Simulation summary

r2SCAN+D3(BJ) predicts that InAlGaB2N5 [No. 8] has a hole effective mass (harmonic mean over directions) of 0.953 m₀.

r2SCAN meta-GGA predicts that Nb3Te4 (niobium telluride) [No. 176] has a unit-cell parameter a of 10.80 angstrom, a cell length c of 3.667 angstrom, a mass density of 7.068 g/cm³ and an average nearest-neighbour interatomic distance of 2.807 angstrom. Experimentally, it has a = 10.671, c = 3.647 Å (diffraction).

r2SCAN meta-GGA gives Mg2Ti3Ag intermetallic [No. 123] (remark: doubtful) a ρ_0λ averaged over transport directions of 20.77 10⁻¹⁶ Ω m², an ab-plane ρ × λ of 15.55 10⁻¹⁶ Ω m² and a ρλ product along [001] of 63.20 10⁻¹⁶ Ω m².

r2SCAN meta-GGA gives HfPtGa intermetallic [No. 187] a mass density of 14.56 g/cm³, an average nearest-neighbour interatomic distance of 2.679 angstrom, a unit-cell parameter a of 4.401 angstrom, a cell length c of 3.013 angstrom and a mean bond length between the Pt site and its 3 nearest neighbours of 2.541 angstrom.

r2SCAN meta-GGA predicts that RbKPdCl4 (rubidium potassium palladium chloride) [No. 47] has a highest zone-center phonon frequency of the computed cell of 321.1 cm^-1.

HISS gives YZnSi (yttrium zinc silicide) [No. 109] a C33 of 219.8 GPa, a C44 of 68.52 GPa, a Poisson's ratio from the Hill-averaged bulk and shear moduli of 0.194, a longitudinal acoustic velocity (polycrystalline average) of 6.080 km s⁻¹, a v_t (polycrystal) of 3.747 km s⁻¹ and a Θ_D (elastic) of 456.0 K.

HISS predicts that Rh3AsP [No. 24] (+1.6% (100) biaxial strain) has a theoretical band gap of 0.0 eV.

DFT (PBEsol) gives Y2Mn2Ga [Cmmm] (remark: without LO-TO splitting) a highest-frequency Γ mode without LO–TO splitting of 337 cm^-1.

rVV10 gives 2H-MoTe2 (shear strain of +1.5% between the [1-100] and [0001] directions) a theoretical band gap of 0.6 eV. In the lab, unstrained MoTe2 (2H hexagonal, P63/mmc) shows a band gap of 0.83 eV.

DFT (PBEsol) gives BaCuZnAs2 (barium copper zinc arsenide) [No. 119] a bulk modulus of 61 GPa.

DFT (PBEsol) gives KSmSe2 (potassium samarium selenide) [No. 166] (at p = 1.5 GPa) a min. optical phonon freq. at Γ (imag. as negative) of 105.9 cm^-1.

DFT (PBEsol) gives CsNaMg2P2 (cesium sodium magnesium phosphide) [No. 99] a hole effective mass (harmonic mean over directions) of 0.676 m₀, a Voigt–Reuss–Hill shear modulus of 13.56 GPa, an E_Hill of 34.18 GPa, a C11 of 71.77 GPa and a C12 of 3.91 GPa.

r2SCAN meta-GGA gives Pb2SeTe [Pmm2] a mean atomic volume of 33 Å³ per atom.

r2SCAN+SOC predicts that HfZr2MoN4 (hafnium zirconium molybdenum nitride) [No. 156] has a density of electronic states g(E) within roughly 0.2 eV on either side of the Fermi level of 0.516 states/eV per atom.

HSE12s gives YScAl2N4 (yttrium scandium aluminum nitride) [No. 12] a theoretical band gap of 2.0 eV.

MS0 predicts that AsSeCl [No. 156] has a theoretical E_g^dir of 1.551 eV.